crystal  space group  system  functional  remark  highest optical phonon frequency at Γ [cm⁻¹]  experiment
zincblende gallium(III) antimonide  -  +3% uniaxial strain along [111], other dimensions held  PET-OMAD-S (machine-learned potential)  without LO-TO splitting  208  GaSb (F-43m): highest zone-centre phonon = 226 cm⁻¹ (by Raman scattering, on a bulk sample)
HfSnO4  Cmmm  +2% biaxial strain in the (001) plane  LDA  without LO-TO splitting  740  -